Q: What does PBE0@PBE give for Cd8S3Te5 (P3m1) (-1% uniaxial strain along [0001])?
A: The calculated electronic band gap is 1.51 eV.

Task: estimate the PBE result for In2Al3As5 (No. 160) ((0001) biaxial strain, ε = +2%).
Answer: calculated electronic band gap 0.70 eV

Task: estimate the HSE06@PBE result for fluorite CdF2 (Fm-3m).
Answer: calculated electronic band gap 5.30 eV
When it is measured, the band gap is 8.0 eV (approximate value).

Task: estimate the WC result for InGa2AlO6 (No. 146).
Answer: calculated electronic band gap 2.34 eV

Task: estimate the HSE06@PBE result for Cd2SeTe (No. 160) ((0001) biaxial strain, ε = -1%).
Answer: calculated electronic band gap 0.77 eV

Q: What does r2SCAN give for SrPbAsI (No. 25) (1 GPa)?
A: The calculated electronic band gap is 0.34 eV.

Task: estimate the LDA+U result for Cr4OTe3Cl4 (No. 25).
Answer: calculated electronic band gap 0.00 eV

Q: What does r2SCAN give for BaAlGeH (P3m1) (-0.75% uniaxial strain along [0001])?
A: The calculated electronic band gap is 0.98 eV.

Q: What does PBEsol give for TaNb3C2N2 (No. 139) ((001) biaxial strain, ε = -0.5%)?
A: The calculated electronic band gap is 0.00 eV.

Task: estimate the PBEsol result for CoAl4 (I4/m) (+1.6% uniaxial strain along [001]).
Answer: calculated electronic band gap 0.00 eV

Task: estimate the GW (G0W0@PBE) result for NaCl-type CaSe.
Answer: calculated electronic band gap 3.78 eV
Measurements on it find a band gap of 3.85 eV.

Task: estimate the PBE0@PBE result for InAlS3 (R3c) (+1% biaxial strain in the (0001) plane).
Answer: calculated electronic band gap 3.20 eV

Q: What does r2SCAN give for an isolated sheet of Hf2VS4Se2?
A: The calculated electronic band gap is 0.00 eV.

Task: estimate the r²SCAN0 result for TiSi3O8 (No. 10).
Answer: calculated electronic band gap 3.87 eV

Task: estimate the HSE06 result for Pb2SSe (P2/m) (-1% biaxial strain in the (010) plane).
Answer: calculated electronic band gap 0.57 eV
As measured, unstrained PbS0.5Se0.5 (alloy, Fm-3m) has a band gap of 0.33 eV (300 K).

Q: What does PBEsol give for ZnGeN2 (No. 166)?
A: The calculated electronic band gap is 0.75 eV.
Experiment gives ZnGeN2 (beta-NaFeO2-type orthorhombic, Pna21) a band gap of 3.4 eV (powder, UV-vis diffuse reflectance).